Simulation summary

GFN1-xTB (tight binding) predicts that Ni8GeSi7 [Cm, no. 8] (-0.8% biaxial strain parallel to (001)) (remark: doubtful: it relaxed to a cell whose proportions differ from the given one's by over 8%) has a mean atomic volume of 13.8 A^3/atom.

Experimentally, AlCu (C2/m) has a volume of 14.03 Å³/atom (diffraction). r²SCAN predicts that AlCu [R-3m, no. 166] has a mean atomic volume of 13.3 A^3/atom.

SevenNet-l3i5 (machine-learned potential) predicts that MgZnSe2 [P3m1, no. 156] (+1.5% [0001] uniaxial strain) has a mean atomic volume of 25.6 A^3/atom.

GGA-PBEsol predicts that TiCoSi [P-62m, no. 189] (-3% biaxial strain parallel to (0001)) has a mean atomic volume of 12.2 A^3/atom.

r²SCAN predicts that Hf3C2 [P6_3/mmc, no. 194] has a mean atomic volume of 15.1 A^3/atom.

r²SCAN gives Cd2Zn4S3Te3 [Cm] (+2% biaxial strain in the (001) plane) a mean atomic volume of 26.2 A^3/atom.

r²SCAN gives Ti3IrSi4 [Pm, no. 6] (-1.5% [100] uniaxial strain) a mean atomic volume of 14.3 A^3/atom.

GGA-PBEsol predicts that Ti3CN2 [Immm] has a mean atomic volume of 9.5 A^3/atom.